Compound & Symmetry & System & experimental value & Theory & Remark & Result \\
\hline
YScRuAg intermetallic & P4mm & - & - & HSE & - & density of electronic states g(E) within roughly 0.4 eV on either side of the Fermi level 0.432 states/eV per atom \\
permanganate of potash (KMnO4) & Pnma & - & volume = 16.20 Å³/atom (diffraction) & PET-MAD-S 1.6 (machine-learned potential) & - & cell volume per atom 15.7 Å3/atom \\
LaScCo2GeSi & Imm2 & - & - & r²SCAN & - & bulk modulus B 66 GPa \\
Ba4Sr5Ir intermetallic & I4/mmm & neutral vacancy on the strontium sublattice (V_Sr) (14-fold site), 30-site supercell, all Δμ = 0 relative to the elemental phases & - & PET-MAD-S 1.6 (machine-learned potential) & - & energy of formation 1.22 eV \\
ordered In0.2Ga0.8As & Cm & (010) slab, 6.1 Å thick film & - & r²SCAN & - & EA 4.66 eV \\
lanthanum(III) tungstate (La2W3O12) & C2/c & cadmium dopant on a lanthanum site (Cd_La), 1-in-4 replacement & - & r²SCAN & doubtful: the cell isn't fully relaxed & substitution energy E_sub 9.51 eV \\
HfZrS2Se2 & P2_1/m & nanosheet, 2L & - & r2SCAN+D3(BJ)-ATM & doubtful: the k-points may have missed a band edge, or a crossing of bands & EA 5.16 eV \\
iridium nickel oxide (IrNiO4) & P2/c & - & - & HSE & - & net spin moment 0.17 μB/atom \\
Co5Pd3 intermetallic & I4/mmm & neutral vacancy on the cobalt sublattice (V_Co) (next to 8 Co and 4 Pd), 32-atom supercell, Pd-rich conditions & - & GAM & doubtful: it includes the strain energy of another functional's geometry & energy of formation 2.22 eV \\
Pd2AuZn intermetallic & P4/mmm & copper dopant on a gold site (Cu_Au), 1-in-8 replacement & - & SG4 & - & density of electronic states g(E) within roughly 0.4 eV on either side of the Fermi level 0.289 states/eV per atom \\
ordered Hf0.75Zr0.25O2 & Amm2 & neutral vacancy on the oxygen sublattice (V_O) (site 5 of 6), 24-site supercell, all Δμ = 0 relative to the elemental phases & - & LDA & doubtful: it includes the strain energy of another functional's geometry & energy of formation 6.96 eV \\
LiZr3 intermetallic & I4/mmm & tungsten dopant on a lithium site (W_Li), 1-in-8 replacement & - & GGA-PBEsol & - & substitution energy E_sub 0.40 eV \\